Cu<sub>4</sub>Ca<sub>2</sub>Te<sub>3</sub>Se (No. 8) / DFT (LDA) / energy of formation: -0.67 eV/atom
Ni-Ag-In compound NiAgIn<sub>4</sub> (No. 123) / DFT-r2SCAN / energy of formation: -0.12 eV/atom
NiB (I41/amd) / DFT-r2SCAN / energy of formation: -0.23 eV/atom; vs experiment: NiB (Cmcm): formation enthalpy -46 kJ/mol (quoted from thermochemical reference data)
Sb3GaAlAs5 (Cm) / DFT-PBEsol / energy of formation: -0.02 eV/atom
gold arsenide (AuAs) (No. 74) / DFT-PBEsol / energy of formation: 0.07 eV/atom
Nb<sub>2</sub>Ta<sub>2</sub>As<sub>5</sub>P<sub>3</sub> (No. 1) / GAM / energy of formation: -0.19 eV/atom
Ca<sub>4</sub>NSbTe (No. 63) / PET-OMAD-S (machine-learned potential) / energy of formation: -1.30 eV/atom
tin lead silicide (Sn<sub>2</sub>Pb<sub>3</sub>Si<sub>3</sub>) (No. 35) / DFT (LDA) (remark: doubtful: it includes the strain energy of another functional's geometry) / energy of formation: 0.30 eV/atom
BaCaZn2Cd2 (P-3m1) / DFT-HSE06 / energy of formation: -0.28 eV/atom
yttrium silver tin sulfide (YAgSn<sub>2</sub>S<sub>4</sub>) (No. 10) / PET-OMat-S (machine-learned potential) / energy of formation: -0.82 eV/atom
Hg3Zn2STe4 (Cm) / optB88-vdW / energy of formation: -0.26 eV/atom
Ru-Co-Al compound RuCoAl<sub>2</sub> (No. 65) / MACE-MPA-0 (machine-learned potential) / energy of formation: -0.64 eV/atom